{"compound": "Au4Cu3", "space_group": "I4/mmm", "system": "neutral Cu vacancy (13-fold site), 35-atom cell, Cu-rich", "method": "r2SCAN+SOC", "remark": "doubtful: it includes the strain energy of another functional's geometry", "energy of formation [eV]": 0.63}
{"compound": "monoclinic Ge2Si3C3", "space_group": "Pm", "system": "B_{C} (site 1 of 3), 1 out of 12", "method": "DFT (r2SCAN)", "substitutional energy [eV]": -0.94}
{"compound": "NbNi3", "system": "(001) film, about 14 Å thick, with Sn for the outermost Nb", "method": "hybrid DFT (HSE06)", "workfunction [eV]": 4.60}
{"compound": "NbPd", "space_group": "P4/mmm", "method": "hybrid DFT (HSE06)", "remark": "doubtful: it includes the strain energy of another functional's geometry", "formation enthalpy [eV per atom]": -0.37}
{"compound": "tetragonal Y2Pd6B", "space_group": "P4/mmm", "system": "Va_{B}^{0}, vs. pure elements, 36 atoms/cell", "method": "GAM", "remark": "doubtful: it includes the strain energy of another functional's geometry", "energy of formation [eV]": -1.63}
{"compound": "tetragonal In3GaP4 (100)", "space_group": "I-42m", "system": "film 5.8 angstroms in thickness", "method": "DFT (r2SCAN)", "computed band gap [eV]": 1.16, "experiment": "In0.75Ga0.25P (P63mc): band gap = 1.6 eV (nanostructure, 10 K, photoluminescence assigned to band-to-band emission)"}
{"compound": "cubic LaYAuZn", "space_group": "F-43m", "system": "Au_{Zn}^{0}, 32-atom supercell", "method": "optPBE-vdW", "electronic density of states near the Fermi level (within about 0.4 eV) [states/eV per atom]": 0.926}
{"compound": "cubic Sc2CrH6 (111)", "space_group": "Fm-3m", "system": "film 11.2 angstroms in thickness", "method": "DFT (PBEsol)", "surface energy σ [J/m²]": 1.10}
{"compound": "monoclinic Li2TaO3 (010)", "space_group": "C2/m", "system": "film 4.4 angstroms in thickness", "method": "TASK", "computed band gap [eV]": 3.29}
{"compound": "tetragonal V7Co (100)", "space_group": "I4/mmm", "system": "film 6.2 angstroms in thickness", "method": "DFT (r2SCAN)", "average nearest-neighbor distance ⟨d_NN⟩ [angstrom]": 2.475, "separation of the film's two opposite outermost atomic planes [angstrom]": 4.118, "min. internuclear distance [angstrom]": 2.373}
{"compound": "cubic Ag2AuIn", "space_group": "Fm-3m", "method": "DFT (r2SCAN)", "volume per atom [Å³ per atom]": 18.4}
{"compound": "orthorhombic Hf3MnN (110)", "space_group": "Cmcm", "system": "film 6.2 angstroms in thickness", "method": "PET-OMat-S (machine-learned potential)", "surface energy σ [J/m²]": 1.81}